Computed values

## KNaTa₂O₆ in Amm2, at 10 GPa
DFT-PBEsol results
longest distance from O to its first shell of neighbours: 1.971 Å
change in volume: -4.322 %

## triniobium aluminide in P4/mmm
MACE-MPA-0 (machine-learned potential) results
bulk modulus: 160 GPa
experiment: Nb3Al (Pm-3n): bulk modulus 177 GPa (powder)